How well do first-principles methods describe NaO2 (Pa-3)?

Lattice constant a
- calculated, r2SCAN meta-GGA: 5.382 Å
- expt.: 5.49 Å (β, pyrite type)
- expt.: 5.46 Å (X-ray diffraction)

Density
- calculated, r2SCAN meta-GGA: 2.343 g/cm³
- expt.: 2.21 g/cm³ (pyrite type (I), 298 K)
- expt.: 2.24 g/cm³ (cubic (II), below -50 C)